Compound & Symmetry & Case & Method & Result & experiment \\
\hline
NbMoS$_4$ & - & two-dimensional crystal, uniaxial strain ε$_{yy}$ = -0.75%, y in-plane and ⊥ shortest lattice vector & DFT-PBEsol & N(E) within ~0.2 eV of E$_F$ 0.488 states/eV per atom; energy relative to the unstrained structure 0.681 meV atom⁻¹; uniaxial stress as force per unit width (positive for tension) -0.860 N/m & - \\
Cd5HgS2Se4 & P3m1 & - & PBE0@PBE & computed smallest valence-to-conduction band gap at the same k-point 1.692 eV & - \\
SnPtSe4 & - & sheet, +1% biaxial strain in its plane & DFT-PBEsol & computed energy band gap 0.87 eV & - \\
Al8C3Si3 & Cm & +1% biaxial strain in the (001) plane & PET-OMat-S (machine-learned potential) & energy relative to the unstrained structure 1.823 meV atom⁻¹; mean in-plane stress σ$_∥$ (positive = tensile) 1.798 GPa & - \\
Ba$_2$ZrTiO$_6$ & Fm-3m, #225 & +0.5% uniaxial strain parallel to [110] & PBE0+D3(BJ) & computed energy band gap 4.64 eV & unstrained Ba2ZrTiO6 (alloy, Pm-3m): band gap = 3.3 eV (diffuse reflectance) \\
BaLa3Sb3S & P-6m2 & at 3 GPa & DFT-PBE & relative change in volume ΔV/V$_0$ -6.501 % & - \\
ordered W$_{0.75}$Mo$_{0.25}$O$_3$ & Pmm2, #25 & ε$_{biax}$ = +1.5% in the (001) plane & PET-MAD-S 1.6 (machine-learned potential) & average volume per atom 14.2 A^3/atom & - \\
Rb$_2$TaNbO$_6$ & Pmm2, #25 & P = 10 GPa & DFT-PBEsol & average electron effective mass 0.39 m₀ & - \\